Calculated properties

At the rMS-RPBEl level, a neutral Pd vacancy (10-fold site) in ScPdSn (P-62c) (36-atom cell) shows a DOS near EF (about ±0.4 eV) of 0.405 states/eV per atom. According to r²SCAN, Cd substituting for Ru in RuN2 (Pnnm) (1 in 8) has a DOS near EF (about ±0.4 eV) of 0.344 states/eV per atom. According to PBEsol, a neutral Cu_Po center in CuBa2PoO6 (Fm-3m) (40-atom supercell) has a DOS near EF (about ±0.4 eV) of 0.451 states/eV per atom. According to LDA, La3Mo2WN6 (C2/m) has a DOS near EF (about ±0.4 eV) of 0.338 states/eV per atom. According to r²SCAN, a W_Ta center in Al3Ru6Ta2Ti (P-3m1) (12.5% W doping) has a DOS near EF (about ±0.4 eV) of 0.423 states/eV per atom. According to SOGGA11, a neutral V-on-Cr antisite in TiV2Cr (P4/mmm) (32-atom cell) has a DOS near EF (about ±0.4 eV) of 1.442 states/eV per atom. According to r²SCAN, AuRhBa4 (P4/mmm) has a DOS near EF (about ±0.4 eV) of 0.651 states/eV per atom. According to PBEsol, a Pb_Ga center in Ga2RhSr6 (P31m) (1 of 6 replaced) has a DOS near EF (about ±0.4 eV) of 0.741 states/eV per atom. According to r²SCAN, a neutral Mg_Ga center (9-fold site) in Ga4Mg6Ba (P-6m2) (33-atom supercell) has a DOS near EF (about ±0.4 eV) of 0.318 states/eV per atom. At the r²SCAN level, Sc5CNCl7 (P-1) (far pair) shows a DOS near EF (about ±0.4 eV) of 0.310 states/eV per atom and a pair binding energy (negative = bound) of -0.815 eV. According to revTPSS, an As_Ge center (site 2 of 2) in Pd3IrGe2Si2 (Pm) (25% As doping) has a DOS near EF (about ±0.4 eV) of 0.286 states/eV per atom. At the HSE06 level, a neutral V_S center in YLaSeS (R3m) (28-atom supercell) shows a DOS near EF (about ±0.4 eV) of 0.420 states/eV per atom. At the OFR2 level, Al3IrMg2 (P6_3/mmc) shows a DOS near EF (about ±0.4 eV) of 0.394 states/eV per atom. At the LDA level, Pb substituting for Bi in NiBi2 (Pa-3) (1 in 16) shows a DOS near EF (about ±0.4 eV) of 0.576 states/eV per atom. At the LDA level, Cd substituting for Al (12-fold site) in Mn3CoAl4 (P4/mmm) (1 in 16) shows a DOS near EF (about ±0.4 eV) of 0.574 states/eV per atom, an electron spin polarization in an energy window around EF of -35.28 %, a net spin magnetization integrated over the cell of 30.54 Bohr magnetons and a highest spin magnetic moment among all atomic sites of 2.833 Bohr magnetons. At the r²SCAN level, a neutral In_Pd center in InPd2RhSc4 (R-3m) (32-atom supercell) shows a DOS near EF (about ±0.4 eV) of 0.594 states/eV per atom. At the r²SCAN level, a neutral Fe vacancy in Cr2FeGaN (P4/mmm) (30-atom cell) shows a DOS near EF (about ±0.4 eV) of 0.614 states/eV per atom, an electron spin polarization in an energy window around EF of -1.66 %, a net spin magnetization integrated over the cell of 43.37 Bohr magnetons and a highest spin magnetic moment among all atomic sites of 2.561 Bohr magnetons. According to PBEsol, Pb2AlTi5 (I4/mcm) has a DOS near EF (about ±0.4 eV) of 1.136 states/eV per atom, a G_VRH of 61.32 GPa, an isotropic Young's modulus in the Voigt–Reuss–Hill (VRH) scheme of 156.1 GPa, a single-crystal elastic constant C11 of 209.6 GPa, a single-crystal elastic constant C12 of 86.20 GPa and a single-crystal elastic constant C13 of 63.53 GPa. At the BEEF-vdW level, TbC3O6H3 (R3m) shows a DOS near EF (about ±0.4 eV) of 0.292 states/eV per atom, an electron spin polarization in an energy window around EF of -99.96 % and a highest spin magnetic moment among all atomic sites of 5.785 Bohr magnetons. In experiments on it, the ordered moment is 8.86 μB (for Tb, 1.5 K, neutron powder diffraction in a 3 T field). At the PBEsol level, Zr2Hf (P-62m) shows a DOS near EF (about ±0.4 eV) of 1.095 states/eV per atom. According to r²SCAN, SnPt9Mn2 (P4/mmm) has a DOS near EF (about ±0.4 eV) of 0.654 states/eV per atom, an electron spin polarization in an energy window around EF of 17.96 % and a highest spin magnetic moment among all atomic sites of 4.171 Bohr magnetons. According to PBEsol, a Li_Si center in ditantalum silicide (Ta2Si) (I4/mcm) (1 of 8 replaced) has a DOS near EF (about ±0.4 eV) of 0.604 states/eV per atom. At the HSE06+D3(BJ) level, NbMo3S8 (Cm) shows a DOS near EF (about ±0.4 eV) of 0.205 states/eV per atom. At the PBEsol level, a Li_Pt center in Cu3Pt (Pm-3m) (1 of 8 replaced) shows a DOS near EF (about ±0.4 eV) of 0.411 states/eV per atom. According to HSE06, Sr2CaNi7B2 (C2/m) has a DOS near EF (about ±0.4 eV) of 0.233 states/eV per atom. According to HSE06, a Pt_Pd center (site 2 of 3) in Pd4Zr3 (R-3) (1 of 16 replaced) has a DOS near EF (about ±0.4 eV) of 0.508 states/eV per atom. At the BEEF-vdW level, Ru7Nb6Ta (P-1) shows a DOS near EF (about ±0.4 eV) of 0.580 states/eV per atom. According to r2SCAN+rVV10+SOC, a Ru_Ta center (13-fold site) in Ta2Se (P4/nmm) (1 of 16 replaced) has a DOS near EF (about ±0.4 eV) of 0.515 states/eV per atom. According to r2SCAN+SOC, a neutral V_Ba center in SnCuBa (P6_3/mmc) (24-atom supercell) has a DOS near EF (about ±0.4 eV) of 0.762 states/eV per atom. At the rVV10 level, PtSn2TiS8 (P2/m) shows a DOS near EF (about ±0.4 eV) of 0.230 states/eV per atom. According to HSE06, PdWNb6 (I4/mmm) has a DOS near EF (about ±0.4 eV) of 0.636 states/eV per atom. At the BEEF-vdW level, a neutral Nb_Ta center in ordered Ta0.5Nb0.5Ru2Co (P4/mmm) (32-atom supercell) shows a DOS near EF (about ±0.4 eV) of 1.090 states/eV per atom.